Crystal	Symmetry	System	Method	Remark	Result	measured
Mn3HgS3Se	Pm	-	PET-OMat-S+D3(BJ) (machine-learned potential)	-	volume per atom 23.2 Å3/atom	-
NbCo3	Pm-3m	lattice fixed to that of NbRu3	SCAN	-	density of states N(E) averaged over approximately EF ± 0.2 eV 0.874 states/eV per atom; mean carrier speed at the Fermi energy 2.220 10⁵ m/s; spin polarization around the Fermi energy 8.92 %; maximum local spin moment 1.253 μB	-
vacancy-ordered double perovskite K2TiCl6	-	[110] axis strained uniaxially by +1.6%	PBEsol	doubtful	electron band mass 2.19 m₀	-
NiCu2Zn	P4/mmm	-	RPBE	-	theoretical band gap 0.00 eV	-
alpha-GeTe	-	6 GPa	SCAN	-	volume per atom 24.0 Å3/atom	GeTe (Fm-3m) at ambient pressure: volume = 27.27 Å³/atom (diffraction)
AlMo	Cmmm	on the lattice of WMo	rev-vdW-DF2	-	density of states N(E) averaged over approximately EF ± 0.2 eV 0.465 states/eV per atom	-
hcp Y	-	-	r2SCAN	-	density of states N(E) averaged over approximately EF ± 0.2 eV 1.790 states/eV per atom	-
wurtzite AlN	P63mc	+1.5% biaxial strain in the (0001) plane	MEAM (force field)	-	volume per atom 10.6 Å3/atom	unstrained AlN (P63mc): volume = 10.43 Å³/atom (diffraction)
ordered In0.125Ga0.625Al0.25N	I-4m2	under biaxial strain of +0.5% in the (001) plane	PBEsol	-	electron band mass 0.18 m₀	-
ordered Cs0.5K0.5SnI3	P4/mmm	-	SevenNet-l3i5 (machine-learned potential)	-	ΔHf -1.01 eV/atom	-
Cd7S2Se5	Immm	Immm order with 48% unlike pairs	PBE	-	volume per atom 22.8 Å3/atom	-
thortveitite-type Cd2As2O7	C2/m	-	PBE	-	calculated density 5.117 g/cc; mean distance to the closest neighbouring atom 1.805 angstrom; unit-cell parameter a 7.107 angstrom; cell parameter along the b axis 9.214 angstrom; length of lattice vector c 4.936 angstrom; lattice parameter β (conventional cell) 102.2 deg	a = 6.945, b = 9.037, c = 4.853 Å (X-ray diffraction, on the paper's own axes)
Sn2SiS4	P21/c	-	r2SCAN	-	electron band mass 0.77 m₀	-
K2Be2AsP	P-6m2	-	PBEsol	-	volume per atom 21.3 Å3/atom	-
fluorite CaF2	-	-	GW (G0W0@PBE)	-	theoretical smallest direct gap 10.98 eV	smallest direct gap = 12.1 eV (far-UV reflectance)
Mo3ReS8	Pmm2	-	PBE+D3(BJ)	-	volume per atom 17.2 Å3/atom	-